## InCu3O2 (R-3m)
MACE-MPA-0 (machine-learned potential) results
volume: 16.0 Å^3/atom

## TiCu (Pnma)
EAM (force field) results
remark: doubtful: it relaxed to a cell whose proportions differ from the given one's by over 8%
volume: 14.8 Å^3/atom
experimental value: TiCu (P4/mmm): volume = 14.08 Å³/atom (diffraction)